First-principles data

LaAlF$_6$ (Fm$\bar{3}$m), ε_[110] = -1%, uniaxial
functional: r2SCAN
V/N: 17.7 Å³/atom

WNi7 (P-6m2), -1.5% uniaxial strain along [1-100]
functional: r2SCAN
V/N: 11.0 Å³/atom

ordered Mg$_{0.4}$Zn$_{0.6}$S$_{0.8}$Se$_{0.2}$ (Imm2)
functional: HSE06
V/N: 21.5 Å³/atom

ordered Cd$_{0.2}$Zn$_{0.8}$O (Immm), ε_[010] = +3%, uniaxial
functional: LDA
V/N: 10.2 Å³/atom

ordered Cd$_{0.25}$Hg$_{0.5}$Zn$_{0.25}$Te (P$\bar{4}$m2)
functional: HSE06
V/N: 33.7 Å³/atom

zinc blende cadmium selenide
functional: r2SCAN
V/N: 28.9 Å³/atom
lab value: CdSe (P63mc): volume = 28.05 Å³/atom (diffraction)

MgCd2ZnTe4 (R3m), R3m order with 30% unlike pairs
functional: HSE06
V/N: 33.3 Å³/atom

C$_{10}$H$_6$I$_2$N$_2$O$_4$ (P$\bar{1}$)
functional: HSE06+D3
V/N: 13.8 Å³/atom